crystal & symmetry & case & theory & remark & result & measured \\
\hline
B$_2$O$_3$ & R-3c, rhombohedral & +1% biaxial strain in the (0001) plane & r²SCAN+rVV10 & - & atomic volume 9.8 A^3/atom & unstrained B2O3 (P3121): volume = 9.05 Å³/atom (diffraction) \\
La$_2$YScO$_6$ (lanthanum yttrium scandium oxide) & P3m1, trigonal & - & AM05 & - & ΔE$_f$ -3.33 eV/atom & - \\
ordered W$_{0.5}$Mo$_{0.5}$O$_3$ & - & isolated sheet & HSE & - & theoretical electronic band gap 1.06 eV & - \\
MnFeNi$_6$ intermetallic & P4/mmm, tetragonal & - & r²SCAN & - & net magnetization 1.37 μB per atom & - \\
AlBNP & P3m1, trigonal & - & DFT-LDA & - & atomic volume 11.2 A^3/atom & - \\
Pb$_6$SeTe$_5$ & P-3m1, trigonal & +1% uniaxial strain along [11-20] & r²SCAN & doubtful & harmonic mean of the directional hole effective masses 0.129 mₑ & - \\
Sc$_3$NO$_3$ & R-3m, rhombohedral & - & MACE-MPA-0 (machine-learned potential) & - & stiffness matrix element C44 62.68 GPa & - \\
Sr2ZrFeO6 & Fm-3m & -1.6% uniaxial strain along [110] & GGA-PBE & - & density of states N(E) averaged over approximately E$_F$ ± 0.2 eV 0.360 states/eV per atom; spin polarization near the Fermi level -99.99 %; highest spin magnetic moment among all atomic sites 1.599 Bohr magnetons; strain energy 2.324 meV per atom; applied uniaxial stress (σ > 0 for tension) -3.690 GPa & - \\